We ran HSE06 on double perovskite Ba2MgWO6 (remark: of the electrons alone, at long wavelengths) and found that its refr. index is 2.01 and its n_max − n_min is 0.000.
We ran HSEsol on CsCl-type TiCo and found that its elastic constant C33 is 291 GPa, its elastic constant C44 is 117 GPa and its elastic constant C66 is 117 GPa. In experiments on TiCo (Pm-3m), the C44 is 68 GPa (rectangular parallelepiped resonance).
When rhombohedral LuFe2O4 [No. 166] is calculated with revPBE, the V/N is 12.6 Å³/atom. In the lab, it shows a volume of 12.34 Å³/atom (diffraction).
When aragonite-type PbCO3 is calculated with B3LYP, the E_f is -1.47 eV/atom. Measurements on it find a formation enthalpy of -699.2 kJ/mol (cerussite, 298.15 K).
We ran MS2 on orthorhombic HfAu3 [No. 59] and found that its E_f is -0.52 eV/atom.
We ran LDA on B1 KBr and found that its low-frequency dielectric constant is 4.8. Measurements on it find a static permittivity of 4.9 (B1, 100 Hz to 10 GHz).
We ran revPBE on K2Hg(CN)4 [Fd-3m] and found that its elastic constant C33 is 17.7 GPa, its elastic constant C44 is 3.2 GPa and its elastic constant C66 is 3.2 GPa.
When C15 Laves phase CeIr2 is calculated with r²SCAN0, the magnetic moment is 0.31 μ_B/atom.
When orthorhombic Ba3Dy2P4S16 [No. 60] is calculated with PBE0, the unit-cell parameter a is 19.312 Å, the cell parameter along the b axis is 10.380 Å and the cell parameter along the c axis is 12.717 Å. Measurements on it find a = 19.112, b = 10.265, c = 12.602 Å (293 K, diffraction, on the paper's own axes).
When tetragonal HoPO4 [No. 141] is calculated with vdW-DF2, the elastic constant C33 is 340 GPa, the elastic constant C44 is 71.8 GPa and the elastic constant C66 is 19.2 GPa.
When orthorhombic CsSnI3 [No. 62] is calculated with PBE (remark: it relaxed far from the starting structure), the V/N is 48.6 Å³/atom. When CsSnI3 (Pnma) is measured, the volume is 43.59 Å³/atom (300 K, diffraction).
We ran AM05 on FeSi-type OsSi [No. 198] and found that its E_f is -0.44 eV/atom. Measurements on it find a formation enthalpy of -65.2 kJ/mol, or -0.338 eV/atom (298 K).